Experimentally, InKP2S7 (C2) has a volume of 24.74 Å³/atom (diffraction).
Q: What does optB88-vdW give for InKP₂S₇ (C2, monoclinic)?
A: The mean atomic volume is 24.7 Å³/atom.

Q: What does PET-MAD-S 1.6 (machine-learned potential) give for löllingite (iron diarsenide)?
A: The polycrystalline shear modulus in the Voigt-Reuss-Hill approximation is 118.8 GPa and the aggregate Young's modulus Y (VRH) is 276.4 GPa.

Q: What does PBEsol give for C₂La₃Sc₃Tl₂ (P4̄m2, tetragonal)?
A: The E_f is -0.39 eV atom⁻¹.

Task: estimate the RPBE result for AsHg₃ISe₄ (P6₃mc, hexagonal) (4.5 GPa).
Answer: directionally averaged hole effective mass (harmonic mean) 0.779 mₑ

Task: estimate the PBE result for B₄CoFe₃ (Pm, monoclinic) (+2% [001] uniaxial strain).
Answer: average DOS within approximately ±0.2 eV of the Fermi level 0.670 states/eV per atom, spin polarization ratio near the Fermi energy -68.72 %, largest local magnetic moment (spin contribution) 1.362 μ_B, strain-induced change in total energy 2.189 meV per atom and stress along the uniaxial loading direction (positive for tension) 4.620 GPa

Q: What does LDA (VWN) give for BrPTi (P3m1, trigonal) ((0001)-plane biaxial strain: -1.5%)?
A: The calculated minimum direct band gap is 1.092 eV.

Q: What does PBE give for metallic silver (P6/mmm, hexagonal)?
A: The lowest optical-branch frequency at the BZ center (negative for an imaginary mode) is -50.84 cm-1.

Task: estimate the revPBE+D3(BJ) result for As₂GaIn (R3m, rhombohedral) (using the InGaP₂ cell parameters).
Answer: lowest optical-branch frequency at the BZ center (negative for an imaginary mode) 24.03 cm-1

Q: What does PBE+D3 give for CsF₂Na (P4/mmm, tetragonal) (remark: without LO-TO splitting)?
A: The ω_max(Γ) is 257 cm-1.

Q: What does GFN1-xTB (tight binding) give for S₂SeTi₃ (P6̄m2, hexagonal)?
A: The lowest optical-branch frequency at the BZ center (negative for an imaginary mode) is 90.36 cm-1.

Task: estimate the MACE-MPA-0 (machine-learned potential) result for AuNbO₆Sr₂ (Fm3̄m, cubic) (remark: without LO-TO splitting).
Answer: ω_max(Γ) 744 cm-1

Task: estimate the PBE+U result for Ag₅CrF₈ (R3̄m, rhombohedral).
Answer: cell length a 6.711 Å and cell parameter along the c axis 18.60 Å